First-principles data

ordered Ga₀.₄Al₀.₆N (C2/m) by hybrid DFT (HSE06) → theoretical widest band gap in the vicinity of the Fermi level 3.948 eV, theoretical highest occupied to lowest unoccupied eigenvalue gap 3.948 eV [observed: Ga0.4Al0.6N (alloy, wurtzite, P63mc): band gap 4.72 eV (film, 295 K, optical transmission)]
KAsSeO₆(112̄0) surface (P312), slab thickness = 7.3 Å by DFT (PBEsol) → γ_surf 0.57 J m-2
Co₃Ru₃Ta₂ (P4̄m2), Pt_Co (next to 4 Co, 4 Ru and 4 Ta), substitution level 1/12 by hybrid DFT (HSE06) → near-Fermi-level density of states (DOS, window half-width ≈ 0.4 eV) 0.578 states/eV per atom
Ga2Al3 (R-3m) by hybrid DFT (HSE06) → near-Fermi-level density of states (DOS, window half-width ≈ 0.4 eV) 0.331 states/eV per atom
RbGeFBr2 (P21/m), Bi substituting for Ge, 1 in 6 by DFT (PBEsol) → net spin magnetic moment per cell 1 μB, maximum atom-resolved spin moment 0.136 μB
Co₃PdSiGe₃(010) surface (Cm), slab thickness = 8.9 Å by DFT (r2SCAN) → near-Fermi-level density of states (DOS, window half-width ≈ 0.2 eV) 0.577 states/eV per atom
PtCoF₆ (P3̄1c) by DFT (r2SCAN) → maximum atom-resolved spin moment 2.678 μB
In4PAsSb2 (Amm2) by SCAN0 → theoretical E_g 0.93 eV